[HSE06] rhombohedral AlGaIn3N5 in R3m, (10-10) in-plane biaxial strain of +3%: calculated minimum direct energy gap = 0.949 eV, strain energy per atom = 22.37 meV atom⁻¹, average in-plane stress (tensile positive) = 8.570 GPa
[HSEsol] Mg2SeTe in R-3m, -2.4% biaxial strain in the (0001) plane, other dimensions held: calculated minimum direct energy gap = 2.085 eV
[DSH] hexagonal La2O3 in P-3m1: calculated minimum direct energy gap = 6.623 eV [expt.: La2O3 (C-form, Ia-3): optical gap 5.6 eV (film, onset of strong absorption, UV absorption edge)]
[r2SCAN] γ-Ge3N4, +1.5% [111] uniaxial strain: calculated minimum direct energy gap = 2.508 eV
[HSE06] rhombohedral ordered Ga0.4Al0.6P in R3m, at a pressure of 1 GPa: calculated minimum direct energy gap = 2.948 eV
[HISS] cubic AgAlCl6Rb2 in Fm-3m: calculated minimum direct energy gap = 4.508 eV
[HSE06] AsGa3N4 in R3m, on the lattice of InGa3N4: calculated minimum direct energy gap = 0.947 eV
[mTASK] MgSnP2O8 in C2/m, -0.5% biaxial strain in the (100) plane: calculated minimum direct energy gap = 5.158 eV
[r2SCAN+SOC] monoclinic O2Te in C2, (100) in-plane biaxial strain of -1.5%: calculated minimum direct energy gap = 3.493 eV [expt.: unstrained O2Te (alpha-O2Te (paratellurite), P41212): smallest direct gap 3.79 eV (powder, diffuse reflectance spectroscopy)]
[evGW0@r2SCAN] orthorhombic AlAsGa2Sb2 in Imm2: calculated minimum direct energy gap = 1.720 eV
[GW (G0W0 from PBEsol)] rhombohedral ordered ZnS0.2Se0.8 in R3m, (11-20) in-plane biaxial strain of -2.4%: calculated minimum direct energy gap = 2.456 eV [expt.: ZnS0.2Se0.8 (P63mc): band gap 2.84 eV (nanostructure, UV-vis absorption edge)]
[r2SCAN] monoclinic As2BaP in C2/m: calculated minimum direct energy gap = 1.164 eV
[HSE06] tetragonal AgGaS2: calculated minimum direct energy gap = 2.253 eV [expt.: band gap 2.73 eV]
[HSE06] CuInGeTe3Se in P1: calculated minimum direct energy gap = 1.274 eV, hole effective mass (harmonic mean over directions) = 0.262 m0
[HSE06] orthorhombic O4SnSr2 in Cmce, at a pressure of 5 GPa: calculated minimum direct energy gap = 5.163 eV [expt.: O4SnSr2 (Cmce) at ambient pressure: optical gap 4.6 eV (roughly, at an unstated temperature, by optical absorption)]
[r2SCAN] orthorhombic Al4S4SeTe in Imm2: calculated minimum direct energy gap = 3.233 eV
[GW (G0W0 from PBE)] Li2SiN2 in I4/mmm, on the lattice of Li2CN2: calculated minimum direct energy gap = 2.907 eV
[r2SCAN+D3(BJ)-ATM] monoclinic Mg6SSe2Te3 in Pm, (100) in-plane biaxial strain of +2.4%: calculated minimum direct energy gap = 2.612 eV
[HSE06] rhombohedral Al2GaIn2Sb5 in R3m, at a pressure of 0.5 GPa: calculated minimum direct energy gap = 0.583 eV
[r2SCAN+D3(BJ)+SOC] monoclinic Ga2In3N8Sc3 in P2/m, (010) in-plane biaxial strain of -1.2%: calculated minimum direct energy gap = 2.154 eV
[HSE06] tetragonal Ba2H2Se in I4/mmm, (100) in-plane biaxial strain of +0.5%: calculated minimum direct energy gap = 2.933 eV, strain energy per atom = 0.330 meV atom⁻¹, average in-plane stress (tensile positive) = 0.425 GPa
[HSE06] trigonal Hf2SSe5Zr in P3m1, at a pressure of 1.5 GPa: calculated minimum direct energy gap = 1.668 eV
[HSE06] rhombohedral Cl6GeNa2Zn in R3: calculated minimum direct energy gap = 4.766 eV
[DSH] tetragonal AgAlO4Si in I-4: calculated minimum direct energy gap = 6.834 eV
[r2SCAN+D3(BJ)] rhombohedral Al3GaInP5 in R3m: calculated minimum direct energy gap = 1.746 eV
[HSE06] tetragonal BGaP2 in P-4m2, at a pressure of 8 GPa: calculated minimum direct energy gap = 1.306 eV
[r2SCAN+D3(BJ)-ATM] KN3 in R-3m, +2.25% shear strain between [1-100] and [11-20]: calculated minimum direct energy gap = 4.949 eV
[B1WC] monoclinic S3Zr in P21/m, (001) in-plane biaxial strain of -3.6%: calculated minimum direct energy gap = 1.577 eV [expt.: unstrained S3Zr (ZrSe3 type, P21/m): smallest direct gap 2.57 eV (single crystal, E perpendicular to b, optical absorption)]
[QSGW] WO3 in P4/nmm, +4.5% shear strain between [001] and [110]: calculated minimum direct energy gap = 2.367 eV [expt.: unstrained WO3 (P21/c): smallest direct gap 3.5 eV (direct optical gap, photoelectrochemical)]
[HSE06] monoclinic S5SeSr6 in C2/m: calculated minimum direct energy gap = 3.754 eV
[r2SCAN+D4] tetragonal Ag2KO4P in I-42m: calculated minimum direct energy gap = 2.256 eV
[HISS] monoclinic BaO3S in P21/m: calculated minimum direct energy gap = 6.598 eV